Formula; Space group; Case; Theory; Remark; Ionization potential [eV]; experiment
WS2; P63/mmc; sheet, 3 layers; rev-vdW-DF2; -; 5.36; WS2 (R3m): ionisation energy = 5.74 eV (film, 1 layer)
SnPb2SeTe2; P-3m1; (10-10) surface, film thickness 15.7 Å; HSE06 hybrid DFT; -; 4.71; -
Si3GeSn2; Imm2; (010) surface, hydrogen-terminated film, 8.3 Å thick; HSE06@PBE; -; 4.73; -
Bi2OS2; P4/nmm; sheet, 2 layers; PBE+D3(BJ); -; 5.02; -
CaTe; -; (110) slab, around 9 angstroms thick, outermost calcium swapped out for cadmium; GGA-PBE; -; 5.33; -
ordered Sn0.5Ge0.5O2; P-421m; (001) surface, film thickness 12.2 Å; GGA-PBEsol; -; 5.89; -
ordered Mg0.5Cd0.5O; P4/mmm; (110) surface, film thickness 11.5 Å; r2SCAN meta-GGA; -; 4.34; -
ZnCdMgO3; P3m1; (11-20) surface, film thickness 8.3 Å; GGA-PBEsol; -; 5.62; -
rocksalt SnSe; Fm-3m; (001) surface, film thickness 15.0 Å; GGA-PBE; -; 3.85; SnSe (orthorhombic (GeS-type, Pnma)): ionisation energy = 4.92 eV ((100) face, XPS secondary cut-off)
AlB2P3; Cmc21; (110) surface, film thickness 5.2 Å; DFT-LDA; -; 5.66; -
LaOI; P4/nmm; 2D sheet, 2-layer; vdW-DF-cx; -; 6.54; -
TiSiO4; Cmmm; (100) surface, 12.5 Å film; GGA-PBE; -; 7.54; -
B1 SrS; -; (110) surface, film thickness 10.7 Å; PBE0@PBE; -; 5.13; -
Al2InSb3; P3m1; (11-20) surface, film thickness 6.7 Å; GGA-PBE; -; 4.82; -
ordered NaCl0.6Br0.4; C2/m; (100) surface, film thickness 13.6 Å; GGA-PBEsol; -; 6.43; -
ordered InSe0.5S0.5; P3m1; 2D sheet, 3-layer; PBE+D3(BJ); doubtful; 5.83; -
MgZn2O3; P3m1; (11-20) surface, 4.9 Å film; r2SCAN+D3(BJ)-ATM; -; 5.76; -
marcasite-type FeP2; Pnnm; (010) surface, 11.2 Å film; LAK; doubtful; 5.54; -
ferruccite (NaBF4); Cmcm; (001) surface, film thickness 13.7 Å; HSE06@PBE; -; 11.10; -
LiCaGaAs2; P3m1; (11-20) surface, 8.3 Å film; revPBE+D3(BJ); -; 4.02; -
orthorhombic tridymite (SiO2); C2221; (110) surface, film thickness 4.4 Å; HSE06 hybrid DFT; -; 9.67; SiO2 (amorphous): ionisation energy = 9.4 eV
MoSTe; P-3m1; 2D sheet, 4-layer; HSE06@PBE; -; 5.31; -
ordered Sn0.5Si0.5SSe; Pm; 2D sheet, 2-layer; r2SCAN+D3(BJ); doubtful; 5.77; -
GaIn2N2As; P3m1; (11-20) surface, film thickness 5.4 Å; GGA-PBEsol; -; 4.77; -